{"formula": "hafnium zirconium oxide HfZrO4", "sg": "Pc", "case": "ε_biax = -4.5% in the (001) plane, all other strains zero", "xc": "DFT-PBEsol", "mean NN distance [Å]": 2.007, "shortest bond length from Hf to its first coordination sphere [Å]": 1.974, "largest Hf–ligand distance in the first coordination shell [Å]": 2.146}
{"formula": "barium strontium titanium oxide BaSrTi2O6", "sg": "I4mm", "case": "uniaxial [100] strain of +3%", "xc": "DFT-PBEsol", "frequency of the lowest Γ-point optical mode (negative values denote imaginary frequencies) [1/cm]": -186.6, "orientationally averaged electronic relative permittivity ε_r,∞": 6.470, "directionally averaged long-wavelength refractive index": 2.544, "observed": "Ba0.5Sr0.5TiO3 (alloy, Pm-3m): electronic permittivity = 5.48 (298 K, square of refractive index, film deposited at 50% OMR, refractive index squared), refractive index = 2.45 (film, at 470 nm, 298 K)"}
{"formula": "tin tungsten oxide SnWO5", "sg": "I4mm", "xc": "PET-MAD-S 1.6 (machine-learned potential)", "remark": "without LO-TO splitting", "highest-frequency Γ mode without LO–TO splitting [1/cm]": 1033}
{"formula": "indium aluminum arsenide In3AlAs4", "sg": "Amm2", "xc": "PBE+D3(BJ)", "theoretical VBM–CBM gap [eV]": 0.00}
{"formula": "Al3N2As", "sg": "P3m1", "xc": "SevenNet-l3i5 (machine-learned potential)", "remark": "doubtful: it relaxed to a cell whose proportions differ from the given one's by over 8%", "volume [Å³/atom]": 13.2}
{"formula": "ScBN2", "sg": "Pmma", "xc": "rev-vdW-DF2", "hole effective mass m_h* harmonically averaged over directions [m_e]": 0.601}
{"formula": "zinc-blende ZrC", "sg": "F-43m", "xc": "DFT-PBEsol", "crystallographic density D_x [g/cc]": 5.363, "mean NN distance [Å]": 2.181, "a [Å]": 5.038, "mean distance between the zirconium site and the 4 closest atoms [Å]": 2.181, "observed": "ZrC (cubic, Fm-3m): density = 6.56 g/cm³ (theoretical)"}
{"formula": "CdCl2-type NiCl2", "sg": "R-3m", "case": "under biaxial strain of +1% in the (0001) plane", "xc": "r2SCAN+rVV10", "volume [Å³/atom]": 19.8, "observed": "unstrained NiCl2 (R-3m): volume = 20.31 Å³/atom (diffraction)"}
{"formula": "D022 MoAl3", "xc": "DFT-PBEsol", "volume [Å³/atom]": 14.8, "observed": "MoAl3 (Cm): volume = 15.11 Å³/atom (diffraction)"}
{"formula": "Ge3Si5", "sg": "Pmm2", "case": "under biaxial strain of +1.5% in the (001) plane", "xc": "GFN1-xTB (tight binding)", "volume [Å³/atom]": 23.2}
{"formula": "indium aluminum phosphide InAl2P3", "sg": "Pmm2", "case": "uniaxial [010] strain of +3%", "xc": "DFT-r2SCAN", "ΔE vs. the undeformed cell [meV atom⁻¹]": 7.261, "uniaxial tensile stress (negative in compression) [GPa]": 3.478}
{"formula": "K2SeBr6", "sg": "Fm-3m", "xc": "DFT (LDA)", "volume [Å³/atom]": 28.6, "observed": "volume = 30.91 Å³/atom (diffraction)"}
{"formula": "Mg2TiGeO6", "sg": "R3", "xc": "AM05", "hole effective mass m_h* harmonically averaged over directions [m_e]": 1.610}
{"formula": "vacancy-ordered double perovskite K2PtBr6", "sg": "Fm-3m", "xc": "DFT-PBE", "remark": "doubtful", "hole effective mass m_h* harmonically averaged over directions [m_e]": 1.222}
{"formula": "NbSeTe", "sg": "P6_3mc", "xc": "PBE+D3(BJ)", "crystallographic density D_x [g/cc]": 7.065, "mean NN distance [Å]": 2.658, "a [Å]": 3.519, "c lattice constant [Å]": 13.13, "mean distance between the niobium site and the 6 closest atoms [Å]": 2.693}
{"formula": "tungsten titanium selenide WTiSe4", "case": "free-standing 2D crystal", "xc": "DFT (LDA)", "work function φ [eV]": 5.71}